Task: estimate the HSE06+D3 result for Te2AsPI2 (Pm).
Answer: calculated band-gap energy 1.2 eV

Q: What does r2SCAN meta-GGA give for LaCo2Ge2 (I4/mmm)?
A: The average DOS within approximately ±0.4 eV of the Fermi level is 0.761 states/eV per atom.

Q: What does M11 give for AlAs (P4_2/mnm) (-3.6% axial strain along [110] at fixed cross-section)?
A: The calculated smallest direct gap is 6.180 eV.
When unstrained AlAs (zincblende, F-43m) is measured, the smallest direct gap is 3.02 eV (300 K).

Task: estimate the PBEsol+D3(BJ) result for SrBeAsH (P3m1).
Answer: m_e* 0.75 m_0

Q: What does HSE06 hybrid DFT give for CsMgN3O6 (R3)?
A: The calculated band-gap energy is 4.7 eV.

Q: What does HSE06 hybrid DFT give for KAgF2 (P6_3/mmc) ((11-20)-plane biaxial strain: +3%)?
A: The calculated band-gap energy is 3.6 eV.

Task: estimate the MACE-MPA-0+D3(BJ) (machine-learned potential) result for NbV3O10 (Pm).
Answer: V/N 13 Å3/atom

Task: estimate the r2SCAN+D4 result for AgAlS2 (R-3m).
Answer: static dielectric constant ε_0 9

Task: estimate the DFT (PBEsol) result for PdAuIn2 (Fm-3m).
Answer: average DOS within approximately ±0.2 eV of the Fermi level 0.251 states/eV per atom, mean carrier speed at the Fermi energy 11.29 10⁵ m/s, Drude plasma energy ħω_p averaged over directions 6.890 eV and direction-averaged ρλ 12.15 10⁻¹⁶ Ω m²

Q: What does DFT-LDA give for VNiAs (P-62m) (remark: doubtful: it includes the strain energy of another functional's geometry)?
A: The formation enthalpy is -0.4 eV/atom.

Q: What does SCAN give for Cs2Y2S3Te (P3m1) ((0001)-plane biaxial strain: -3%)?
A: The V/N is 30 Å3/atom.

Q: What does PET-OMat-S (machine-learned potential) give for InP (Fm-3m) (in the ScP lattice) (remark: without LO-TO splitting)?
A: The highest phonon wavenumber at q = 0 (without LO–TO splitting) is 208 cm⁻¹.
Experimentally, unstrained InP (zinc blende, F-43m) has a highest zone-centre phonon of 305 cm⁻¹ (single crystal, 300 K, Raman scattering).

Task: estimate the MACE-MPA-0 (machine-learned potential) result for MgY3O (Pm-3m).
Answer: formation enthalpy -1.3 eV/atom

Task: estimate the DFT (PBEsol) result for CoNiAgIr (Pmm2) (+1% axial strain along [010] at fixed cross-section).
Answer: lowest zone-centre optic mode frequency (negative when imaginary) 106.4 cm⁻¹

Task: estimate the GFN1-xTB (tight binding) result for SC16 GaAs.
Answer: V/N 22 Å3/atom
As measured, GaAs (F-43m) has a volume of 22.59 Å³/atom (diffraction).

Q: What does r2SCAN+D3(BJ) give for Na2Be2SbAs (P-3m1) (2 + 2 superlattice)?
A: The m_e* is 0.55 m_0.